DFT results

MnP-type NiSi (001) (film thickness 11.2 Å) was studied in LDA, where its work function equals 4.53 eV. Measurements on NiSi (Pnma) find a work function of 4.7 eV.

Within LDA, the Au$_{Pt}$ defect in AgPtCu (P3m1, trigonal) (x_Au = 25%) is found to have a density of states within about 0.4 eV of the Fermi level of 0.400 states/eV per atom.

Within PBE, TiTa (Cmmm, orthorhombic) is found to have a density of states within about 0.2 eV of the Fermi level of 1.727 states/eV per atom and a mean Fermi velocity of 3.649 10⁵ m/s.

The neutral Cu$_{In}$ defect in Ag$_{3}$Cu$_{2}$In (P$\bar{6}$m2, hexagonal) (periodic cell with 24 atoms) was studied in PBE, where its mean outward shift of the defect site's first shell of neighbours equals -0.079 Å and its largest shift of a host atom equals 0.186 Å.

Within PBEsol, Mg$_{2}$ZnSi$_{2}$GeP$_{6}$ (Cm, monoclinic) is found to have an energy of mixing from Mg3Si2GeP6 and Zn3Si2GeP6 in the P31m structure of 6.181 meV/atom.

Within PBE, a two-dimensional crystal of MgFeClI$_{2}$Br is found to have a largest spin moment on one atom of 3.425 μB.

Within HSE06, FeCr2S4 (I41/amd) is found to have a largest spin moment on one atom of 3.235 μB. As measured, FeCr2S4 (Fd-3m) has an ordered moment of 4.2 μB (for Fe, at 4.2 K, by neutron diffraction, on a powder).

Within LDA, fluorite-type LaH2 (Fm-3m) (remark: doubtful: it includes the strain energy of another functional's geometry) is found to have a formation energy of -0.77 eV per atom. As measured, it has a formation enthalpy of -48.3 kcal/mol (298 K).

A sheet of Ga2SeS was studied in r2SCAN (remark: doubtful), where its electron affinity equals 3.71 eV.

Within rev-vdW-DF2, the neutral Va$_{Te}$ defect in WSeTe (P$\bar{6}$m2, hexagonal) (periodic cell with 24 atoms) is found to have a mean outward shift of the defect site's first shell of neighbours of -0.177 Å and a largest shift of a host atom of 0.227 Å.

Cd$_{3}$SSe$_{2}$ (R3, rhombohedral) was studied in PBEsol, where its formation energy equals -0.57 eV per atom.

Within PBE, the (0001) surface of geikielite (MgTiO3) (R-3) (18.5 Å film) (remark: doubtful: it includes the strain energy of another functional's geometry) is found to have a surface energy of 1.11 J/m².

Li$_{8}$H$_{6}$O$_{6}$BrCl (Pm, monoclinic) was studied in SevenNet-0 (machine-learned potential), where its transverse speed of sound in a polycrystal equals 2.493 km/s and its elastic Debye temperature equals 360.4 K.

CsRbTeSe$_{4}$ (Cm, monoclinic) was studied in HSE06@PBE, where its calculated widest gap near the Fermi level equals 1.691 eV and its calculated gap between filled and empty levels equals 1.691 eV.

Within rev-vdW-DF2, a two-dimensional crystal of WSSe (C2/m, monoclinic) (layer count 1) is found to have an ionization energy of 5.48 eV.

GaAlAs$_{2}$ (11$\bar{2}$0) (R3m, rhombohedral) (film thickness 4.0 Å) was studied in BLYP (remark: doubtful: it includes the strain energy of another functional's geometry), where its surface energy equals 0.39 J/m².

Within revPBE+D3(BJ), a sheet of InSbSeTe2 (R3m) (3 layers) (remark: doubtful: the gap is so narrow that the bands may be inverted) is found to have an electron effective mass of 0.29 electron masses.

Within r2SCAN, GaAlNP (11$\bar{2}$0) (P3m1, trigonal) (film thickness 8.7 Å) is found to have a mean distance to the nearest neighbour of 1.995 Å, a distance between the film's outermost nuclei of 8.014 Å and a shortest distance between two atoms of 1.795 Å.

Within PW91, MgScPtSi (P63mc) is found to have a density of states within about 0.2 eV of the Fermi level of 0.286 states/eV per atom.

The O$_{F}$ defect (3-fold site) in orthorhombic SrF$_{2}$ (1 out of 16) was studied in PBEsol, where its lattice constant a equals 6.277 Å, its lattice constant b equals 3.754 Å, its lattice constant c equals 7.428 Å, its mean distance from the doped site to its 3 nearest neighbours equals 2.665 Å and its change in volume per atom equals 0.352 %.

Within PBE, BaMnGe (P4/nmm, tetragonal) (remark: doubtful: this method may have relaxed the cell to another structure than the given one) is found to have a density of states within about 0.2 eV of the Fermi level of 0.733 states/eV per atom, a spin polarisation near the Fermi level of -39.94 % and a largest spin moment on one atom of 2.568 μB. When BaMnGe (P4/nmm) is measured, the ordered moment is 3.7 μB (for Mn, by neutron diffraction).

ZnAl$_{2}$O$_{4}$ spinel (Fd$\bar{3}$m, cubic) was studied in PBEsol+D3(BJ), where its calculated widest gap near the Fermi level equals 3.996 eV and its calculated gap between filled and empty levels equals 3.996 eV.

Within PBEsol, CsLiBrCl (P4/nmm, tetragonal) (remark: doubtful) is found to have a hole mass (harmonic mean over directions) of 0.802 m_e.

Within r2SCAN, Co4GeSi3 (Pm) (remark: doubtful: it includes the strain energy of another functional's geometry) is found to have a formation energy of -0.34 eV per atom.

Within r²SCAN+rVV10, MgO (110) (Fm$\bar{3}$m, cubic) (film thickness 13.4 Å) is found to have an electron affinity of 2.25 eV. In the lab, MgO (Fm-3m) shows an electron affinity of 1 eV.

Fe$_{2}$Co$_{3}$Ni$_{3}$ (Pmmm, orthorhombic) was studied in PET-OMat-S (machine-learned potential), where its shear modulus (Hill average) equals 86.85 GPa and its Young's modulus (Hill average) equals 224.2 GPa.

PtPdTe$_{4}$ (001) (P2$_{1}$/c, monoclinic) (film thickness 9.9 Å) was studied in PBEsol, where its work function equals 4.53 eV.

Na$_{2}$CuAgCo$_{4}$O$_{8}$ (P$\bar{1}$, triclinic) was studied in PBE (remark: doubtful: it includes the strain energy of another functional's geometry), where its formation energy equals -0.91 eV per atom.

Within r2SCAN, TiMo$_{3}$N$_{4}$ (P$\bar{6}$m2, hexagonal) is found to have a lattice constant a of 2.848 Å and a lattice constant c of 11.32 Å.

Within PET-OMat-S (machine-learned potential), the Zn$_{Ga}$ defect in MnGa$_{4}$ (R$\bar{3}$m, rhombohedral) (1 out of 24) is found to have a substitution energy of -0.03 eV.

CuPt-ordered Ga$_{2}$AsSb (11$\bar{2}$0) (film thickness 8.3 Å) was studied in PET-OMAD-S (machine-learned potential), where its surface energy equals 0.52 J/m².

Sn$_{3}$SiC$_{4}$ (P$\bar{4}$3m, cubic) was studied in PBEsol, where its density equals 6.261 g/cm³, its mean distance to the nearest neighbour equals 2.018 Å, its lattice constant a equals 4.858 Å, its mean distance from Si to its 4 nearest neighbours equals 1.928 Å and its mean distance from Sn to its 4 nearest neighbours equals 2.168 Å.